Simulation summary

InVO4 (Cmcm) was studied in r2SCAN meta-GGA, where its volume equals 13.6 Å3/atom. As measured, InVO4 (Cmcm) has a volume of 13.53 Å³/atom (diffraction).